Calculated properties

With PBE+D3(BJ), we obtain for a Ta dopant on a W site in WMoSe₃Te (P3m1) (site fraction 1/4) a lattice constant a of 3.351 Å, a lattice constant c of 12.87 Å, an average distance from the dopant site to its 6 nearest neighbors of 2.572 Å and a per-atom volume change ΔV/V_0 of 0.451 %.
Calculations on LaYRe₄Si₂C₂ (Amm2) with PET-OMat-S (machine-learned potential) yield an E_f of -0.46 eV atom⁻¹.
Calculations on the (112̄0) surface plane of CdZnTe₂ (P3m1) (d_slab = 6.8 Å) with DFT-PBE yield an ionization potential of 5.50 eV.
With DFT-PBE, we obtain for Pt substituting for Cu in Na3CuO2 (R-3c) (1 in 4) a lattice constant a of 6.857 Å, a lattice constant c of 13.81 Å, an average distance from the dopant site to its 2 nearest neighbors of 1.948 Å and a per-atom volume change ΔV/V_0 of 2.854 %.
With DFT-PBE, we obtain for the (010) surface plane of Ta₂O₅ (Cmmm) (d_slab = 19.5 Å) an ionization potential of 5.33 eV.
With DFT-PBE, we obtain for AlIn3O6 (R3) a c44 of 65.63 GPa, a highest Gamma-point phonon wavenumber of the calculated cell of 607.0 cm^-1, a Poisson's ratio (Hill) of 0.307, a longitudinal wave velocity of the polycrystalline aggregate of 6.328 km s⁻¹, a transverse sound velocity v_t of the polycrystalline aggregate of 3.339 km s⁻¹ and an elastic Debye temperature θ_D of 485.9 K.
Calculations on the (010) surface plane of SrCuFeO₃ (Amm2) (d_slab = 7.9 Å) with DFT-PBEsol yield a WF of 3.56 eV.
With DFT-r2SCAN, we obtain for FeB-type TiSi (Pnma) a lattice constant a of 6.501 Å, a b of 3.635 Å and a lattice constant c of 4.988 Å. As measured, it has a = 6.55, b = 3.64, c = 4.99 Å (published cell of synthetic TiSi, on the paper's own axes).
With rev-vdW-DF2, we obtain for the (010) surface plane of Sr₃As₄ (Fdd2) (d_slab = 8.9 Å) (remark: doubtful: it includes the strain energy of another functional's geometry) a specific surface energy of 0.65 J m⁻².
Calculations on the (001) surface plane of rock-salt ZnO (d_slab = 12.8 Å) with WC yield an electron affinity of 4.39 eV. As measured, ZnO (P63mc) has an electron affinity of 4.5 eV.
Calculations on the (11-20) surface of Mg4SSe3 (P-6m2) (6.7 Å film) with DFT-PBEsol yield a specific surface energy of 0.47 J m⁻².
With DFT-PBEsol, we obtain for a neutral Al vacancy (site 1 of 3) in Na₇Al₃O₈ (P1̄) (vs. pure elements, 36 atoms/cell) a formation energy E_f of 11.99 eV.
With DFT-PBE, we obtain for the (010) surface plane of TiSiO₄ (Cmmm) (d_slab = 12.5 Å) an electron affinity of 6.50 eV.
Calculations on the (010) surface plane of HfZrO₄ (Pc) (d_slab = 5.0 Å) with SCAN yield an electron affinity of 3.71 eV.
With DFT-r2SCAN, we obtain for a neutral Na vacancy in NaLi₃H₄ (Pm3̄m) (32-atom simulation cell) a calculated widest gap in the density of states around E_F of 4.091 eV and a calculated occupied-unoccupied gap of 0.000 eV.
With rev-vdW-DF2, we obtain for a two-dimensional crystal of MoReS₄ (Pm) (thickness 1 layer) an energy of cleavage of 0.47 J m⁻².
Calculations on a neutral interstitial O atom in willemite-II Si₃N₄ (56-atom simulation cell, N-rich chemical potentials) with DFT-r2SCAN (remark: doubtful: it includes the strain energy of another functional's geometry) yield a formation energy E_f of 2.04 eV.
Calculations on the (001) surface plane of rutile TiO₂ (P4₂/mnm) (d_slab = 5.9 Å) with DFT-r2SCAN yield an ionization potential of 7.15 eV. In experiments on it, the ionisation energy is 7.57 eV (single crystal, (001) face, UPS work function plus XPS valence-band edge).
With DFT-PBEsol, we obtain for Hf4AgZnGa6 (C2/m) a density of electronic states g(E) within roughly 0.4 eV on either side of the Fermi level of 0.494 states/eV per atom.
With HSE03, we obtain for the (111) surface plane of diamond-cubic Ge (H-capped slab of thickness 10.0 Å) a calculated E_g (direct) of 0.853 eV.
Calculations on rock-salt ScN (Fm-3m) with r2SCAN+D3(BJ) yield a Hill-averaged shear modulus G_H of 173.6 GPa, an E_Hill of 411.7 GPa, a c11 of 435.3 GPa, a c12 of 110.1 GPa, a c44 of 181.3 GPa and a Poisson's ratio (Hill) of 0.186.
With DFT-PBE, we obtain for In2ScAlO6 (Cm) an average electron effective mass of 0.30 mₑ.
Calculations on Ta₂AsP (Imm2) with DFT (LDA) yield a density of electronic states g(E) within roughly 0.2 eV on either side of the Fermi level of 0.131 states/eV per atom, a Hill-averaged shear modulus G_H of 118.4 GPa and an E_Hill of 299.8 GPa.
With MACE-MPA-0 (machine-learned potential), we obtain for the (0001) surface plane of PrH₃O₃ (P6₃/m) (d_slab = 7.5 Å) a specific surface energy of 0.62 J m⁻².